First-principles data

PET-OMAD-S (machine-learned potential) run on PtAgCu2 (R-3m) finished: compression modulus = 163 GPa
SevenNet-l3i5 (machine-learned potential) run on Cd4GeSiO8 (P3m1, No. 156) finished: compression modulus = 94 GPa
DFT-LDA run on GaInSb2 (P3m1, No. 156) finished: compression modulus = 50 GPa
rev-vdW-DF2 run on SnPbO2 (P4mm, No. 99) finished: compression modulus = 36 GPa
AM05 run on SnSiO4 (F-43m, No. 216) finished: compression modulus = 101 GPa
PW91 run on GeZrO4 (Cmmm, No. 65) finished: compression modulus = 195 GPa [experimental value: GeZrO4 (I41/a): bulk modulus = 238 GPa]
DFT (PBEsol) run on Ga3PSb2 (I-4m2) finished: compression modulus = 60 GPa
r2SCAN meta-GGA run on AlB2-type HfB2 finished: compression modulus = 262 GPa [experimental value: bulk modulus = 282 GPa (powder, radial X-ray diffraction under pressure)]
PET-MAD-S 1.6 (machine-learned potential) run on Al2GaInSe6 (R3, No. 146) finished: compression modulus = 76 GPa
PET-MAD-S 1.6 (machine-learned potential) run on GaAlAsSb (P3m1) finished: compression modulus = 56 GPa
SevenNet-0+D3(BJ) (machine-learned potential) run on Ba2AlTaO6 (P4/mmm) finished: compression modulus = 155 GPa
DFT (PBEsol) run on AuNa3O (Pm-3m, No. 221) finished: compression modulus = 34 GPa
SevenNet-l3i5 (machine-learned potential) run on PbNbO3 (Pm-3m) finished: compression modulus = 165 GPa
DFT (PBEsol) run on zinc-blende BeS (F-43m, No. 216) finished: compression modulus = 97 GPa [experimental value: bulk modulus = 105 GPa]
DFT (PBE) run on HgCdSSe (Pmm2) finished: compression modulus = 47 GPa
SevenNet-0 (machine-learned potential) run on K5NaTe3 (P-62m) finished: compression modulus = 18 GPa
PET-OMAD-S (machine-learned potential) run on GaIn4BAs6 (Cm, No. 8) finished: compression modulus = 61 GPa
PET-OMat-S (machine-learned potential) run on WNiF6 (R-3, No. 148) finished: compression modulus = 24 GPa
PBEsol+D3(BJ) run on layered hexagonal AlN (P63/mmc), at 10 GPa finished: compression modulus = 263 GPa [experimental value: AlN (wurtzite, P63mc) at ambient pressure: bulk modulus = 210 GPa (300 K)]
PET-MAD-S 1.6 (machine-learned potential) run on Al2GaBSb4 (P3m1, No. 156) finished: compression modulus = 57 GPa
DFT (PBEsol) run on ZnCdSeTe (P3m1) finished: compression modulus = 51 GPa
MACE-MPA-0 (machine-learned potential) run on TiZrC2 (P4/mmm) finished: compression modulus = 236 GPa
PET-MAD-S 1.6 (machine-learned potential) run on SrLi4Se2Br2 (P4/mmm, No. 123) finished: compression modulus = 25 GPa
DFT (PBEsol) run on Hg2SeTe (R3m) finished: compression modulus = 46 GPa
MACE-MPA-0 (machine-learned potential) run on RhBa3SbO7 (I4mm, No. 107) finished: compression modulus = 97 GPa
PET-OMAD-S (machine-learned potential) run on marcasite-type RuSb2 finished: compression modulus = 116 GPa
DFT (PBEsol) run on MgTeO4 (Cmcm, No. 63) finished: compression modulus = 56 GPa
PET-OMat-S (machine-learned potential) run on TaZnLi2O4 (P-6m2, No. 187) finished: compression modulus = 119 GPa
GFN1-xTB (tight binding) run on SiGe (P-6m2, No. 187) finished: compression modulus = 76 GPa
MACE-MPA-0 (machine-learned potential) run on Sn2HfBa3O9 (Cmmm, No. 65) finished: compression modulus = 139 GPa
PET-OMat-S (machine-learned potential) run on calcite-type VBO3 finished: compression modulus = 187 GPa
PW91 run on PbGe2C (P-6m2, No. 187) finished: compression modulus = 58 GPa